First-principles data

DFT-r2SCAN predicts that Hf2CoAl3 in No. 194 has a mean Bader basin volume (Hf) of 16.3 Å³, a mean Bader basin volume (Co) of 21.8 Å³ and a mean Bader basin volume (Al) of 14.1 Å³. r²SCAN+rVV10 predicts that C28H29ClCuN3O4 in No. 1 has an energy above hull of 305 meV/atom, a cohesive energy of 4.82 eV/atom and a density of 1.58 g/cm³. DFT-r2SCAN gives KCu(CO3)2 in R-3 an energy above hull of 13 meV/atom, a cohesive energy of 5.07 eV/atom and a density of 3.09 g/cm³. DFT-r2SCAN predicts that Ba2MgPd4Ga3 in P-4m2 has an interband ε2 (0.5 eV) of 70, an interband ε2 (0.75 eV) of 48, an interband ε2 (1 eV) of 31, an interband ε2 (1.25 eV) of 25, an interband ε2 (1.5 eV) of 18 and an interband ε2 (2 eV) of 11. r²SCAN+rVV10 predicts that K2LiLuCl6 in Fm-3m has a volume of 25.6 Å³/atom. r²SCAN+rVV10 predicts that Cs2LiCdSb2 in No. 72 has a magnetisation of 0.025 T and a spin polarisation at Fermi level of -6 %. GW (G₀W₀@r²SCAN) gives V2O5 (vanadium pentoxide) in No. 62 a calculated band gap of 3.70 eV. In the lab, V2O5 (Pmmn) shows an optical gap of 2.31 eV (powder, diffuse reflectance). r²SCAN+U gives CaPuO4 in No. 166 an electrons per atom (filled shells, Pu 6d) of 1.5, a band centre from the valence band top (filled shells, Pu 6d) of -4.12 eV, an electrons per atom (filled shells, Pu 5f) of 4.7, a band centre from the valence band top (filled shells, Pu 5f) of -2.24 eV, an electrons per atom (filled shells, O 2p) of 4.7 and a band centre from the valence band top (filled shells, O 2p) of -2.90 eV. DFT-HSE06 predicts that CsDyCdSe3 in No. 63 (remark: 4f levels left out) has a calculated band gap of 3.12 eV. In experiments on CsDyCdSe3 (Cmcm), the band gap is 2.57 eV (single crystal, (010) face). r²SCAN+rVV10 predicts that SrSiAs2 in No. 122 has a mean electron effective mass of 0.44 m_e. DFT-r2SCAN gives HfTaCo2H6 in Amm2 a volume of 7.3 Å³/atom. DFT-r2SCAN gives Sc4RuSb in P21/m a field gradient Vzz (Ru) of -4.86 ×10²¹ V/m², a field gradient's asymmetry (Ru) of 0.74, a quadrupole coupling size (Ru) of 54.1 MHz, a highest NQR line (Ru) of 14.9 MHz, a field gradient Vzz (Sb) of 12.8 ×10²¹ V/m² and a field gradient's asymmetry (Sb) of 0.42.